| Compound | Space group | System | Theory | Remark | Electron affinity χ [eV] | experimental value |
|---|---|---|---|---|---|---|
| Al2PAs | R3m | (11-20) surface, 11.8 Å film | HSE06@PBE | - | 4.2 | - |
| (11-20) trigonal SnGe4Si surface | P3m1, no. 156 | H-capped slab of thickness 6.1 Å | DFT-PBE | - | 3.6 | - |
| (11-20) rhombohedral LaAgF4 surface | R-3m, no. 166 | film thickness 8.3 Å | DFT-PBEsol | - | 2.9 | - |
| MgHf2O5 | Cmcm | (001) surface, 15.5 Å film | DFT-PBEsol | - | 1.8 | - |
| Ga2AlP3 | P3m1 | (11-20) surface, 3.9 Å film | DFT-PBE | - | 3.7 | - |
| BiSbTe3 | - | two-dimensional (2D) nanosheet | DFT-PBEsol | - | 4.4 | - |
| (0 1 0) orthorhombic TlGaAlP3 surface | Imm2, no. 44 | film thickness 6.0 Å | r²SCAN+D3(BJ) | - | 4.8 | - |
| (10-10) 2H-SiGe surface | - | H-capped slab of thickness 10.3 Å | DFT-PBE | - | 3.6 | - |
| (1 0 0) monoclinic Cd2Sn3O8 surface | C2/m, no. 12 | film thickness 10.6 Å | DFT-PBEsol | - | 4.7 | - |
| (0 1 0) orthorhombic SiGeO4 surface | Cmmm, no. 65 | film thickness 15.5 Å | DFT-PBEsol | - | 5.7 | - |
| Al2Si2O7 | C2/c | (001) surface, 4.4 Å film | DFT-PBE | - | 2.4 | - |
| Ga2NAs | R3m | (11-20) surface, 7.2 Å film | PBE+D3(BJ) | - | 4.3 | - |
| Bi5SbSe9 | - | two-dimensional (2D) nanosheet | HSE06+D3(BJ) | - | 4.8 | - |
| HfSn2SSe5 | Cm | sheet, 1 layer | PBE+D3(BJ) | - | 5.5 | - |
| (0 0 1) tetragonal Cu2S surface | P43212, no. 96 | film thickness 7.8 Å | PBEsol+D3(BJ) | - | 3.7 | Cu2S (P21/c): electron affinity 4.2 eV (p-type) |
| monoclinic Hf2ZrS6 | C2/m, no. 12 | two-dimensional (2D) nanosheet, thickness of 2 layers | DFT-PBEsol | - | 5.3 | - |
| greenockite (CdS) | - | (10-10) face, film thickness 14.3 Å | PBE+D3(BJ) | - | 4.5 | CdS (P63mc): electron affinity 4.5 eV (approximate value) |
| monoclinic LiAuI4 | P21/c, no. 14 | two-dimensional (2D) nanosheet, thickness of 2 layers | PBEsol+D3 | - | 5.4 | - |
| (10-10) wurtzite GaN surface | - | film thickness 8.4 Å | DFT (LDA) | - | 4.6 | electron affinity 4.06 eV ((10-10) face, scanning tunnelling spectroscopy in vacuum) |
| Cd2SnO4 | - | (010)-cut slab, ~10 Å thick, outermost Cd replaced by Zn | PBEsol+U | - | 5.7 | - |
| Pb2SSe | R-3m | (11-20) surface, 4.3 Å film | DFT-PBE | - | 3.1 | - |
| SnSb2Te4 | - | two-dimensional (2D) nanosheet | HSE06@PBE | - | 4.1 | - |
| monoclinic WMoS4 | Cm, no. 8 | two-dimensional (2D) nanosheet, thickness of 2 layers | DFT (LDA) | doubtful | 4.4 | - |
| rock-salt KCl | Fm-3m | (110) surface, 13.3 Å film | HSE06@PBE | - | 1.2 | KCl (Fm-3m): electron affinity 0.413 eV |